DFT results

crystal & symmetry & system & experimental value & theory & remark & cell volume per atom [Å^3/atom] \\
\hline
ordered Ge$_{0.25}$Si$_{0.75}$ & R3m, No. 160 & -0.8% biaxial strain in the (0001) plane & - & GFN1-xTB (tight binding) & - & 22.3 \\
zirconium disulphide & P6$_{3}$mc, No. 186 & +1.2% uniaxial strain along [0001] & - & r2SCAN+D3(BJ) & - & 23.2 \\
LaCoO3 & R-3c & - & LaCoO3 (Pm-3m): volume = 11.15 Å³/atom (diffraction) & MACE-MPA-0 (machine-learned potential) & - & 12.0 \\
thallium cobalt trichloride & P6$_{3}$/mmc, No. 194 & -2.4% biaxial strain in the (10-10) plane & - & PBEsol & - & 22.0 \\
Se6 Sn2 Ti1 & R$\bar{3}$, No. 148 & - & - & LDA & - & 23.1 \\
SrCr2C2 & I4/mmm & - & - & optB88-vdW & - & 14.1 \\
ordered In$_{0.75}$Ga$_{0.25}$P$_{0.75}$As$_{0.25}$ & Cm, No. 8 & - & - & MACE-MPA-0 (machine-learned potential) & - & 25.9 \\
In3 La1 Pt1 & I4mm, No. 107 & +2% biaxial strain in the (001) plane & - & r2SCAN+D3(BJ)-ATM+SOC & - & 24.7 \\
Ge1 Ru3 Si2 Ti3 & P$\bar{6}$2m, No. 189 & - & - & OFR2 & - & 14.4 \\
Cd2 S1 Se3 Sn1 & Cm, No. 8 & - & - & PET-OMat-S (machine-learned potential) & - & 30.3 \\
Mg3 Pd6 Ti2 Zr1 & Immm, No. 71 & - & - & HISS & - & 16.1 \\
Al4 Mg1 Sr1 & P6/mmm, No. 191 & -2% uniaxial strain along [11-20] & - & HSE06 & - & 22.2 \\
Ag2 Ga1 Ge1 Sr1 & I4mm, No. 107 & - & - & r²SCAN & - & 21.6 \\
K4BaSnSe2Te2 & Pm & - & - & r²SCAN & - & 44.7 \\
Ba1 Ga2 Te4 & P4/nbm, No. 125 & - & - & PET-OMAD-S (machine-learned potential) & - & 33.5 \\
Al4 Ni1 Ti1 & Amm2, No. 38 & - & - & r2SCAN+rVV10 & - & 14.3 \\
Ru1 V2 & P$\bar{3}$m1, No. 164 & - & - & r2SCAN-L & - & 13.4 \\
ordered Hf$_{0.5}$Zr$_{0.5}$O$_{2}$ & P$\bar{4}$m2, No. 115 & 1 + 1 superlattice & - & rMS-RPBEl & - & 11.4 \\
Hg2 Pb1 Te4 Zn1 & P$\bar{4}$m2, No. 115 & - & - & r2SCAN+rVV10+SOC & - & 35.4 \\
C2 N2 Nb1 Zr3 & Cmmm, No. 65 & - & - & r2SCAN+SOC & - & 12.1 \\
Co1 Mn1 Ni4 & Pmm2, No. 25 & at 10 GPa & - & HSE06 & doubtful: the cell isn't fully relaxed & 11.1 \\
HgPtCl6 & C2/m & - & - & r2SCAN+D3(BJ) & - & 24.6 \\
YScPd2Ga2 & P-3m1 & - & - & r²SCAN & - & 18.6 \\
La1 Pd4 Zn1 & F$\bar{4}$3m, No. 216 & - & - & optB88-vdW & - & 18.8 \\
Sn4Se3Te & R-3m & +1.5% biaxial strain in the (0001) plane & - & PBEsol & - & 27.7 \\
As1 B1 Nb2 & P6$_{3}$/mmc, No. 194 & - & - & PET-OMAD-S (machine-learned potential) & - & 14.6 \\
silver(I) metaphosphate & C2/m, No. 12 & - & AgPO3 (P21/c): volume = 13.24 Å³/atom (293 K, diffraction) & LDA & - & 10.6 \\
Al3 Mn1 Rh2 & P4/mmm, No. 123 & -0.75% biaxial strain in the (001) plane & - & PBEsol & - & 12.8 \\
Bi4TeSe5 & Cm & - & - & r2SCAN+D3(BJ) & - & 30.1 \\
Cr1 Ir3 Mn3 V1 & P$\bar{6}$m2, No. 187 & +2% uniaxial strain along [11-20] & - & r²SCAN & - & 12.5 \\
Ti3VGa2N2 & P3m1 & - & - & r²SCAN & - & 12.5 \\
Ge2 O12 Y5 & C2/m, No. 12 & - & - & r²SCAN & - & 12.7 \\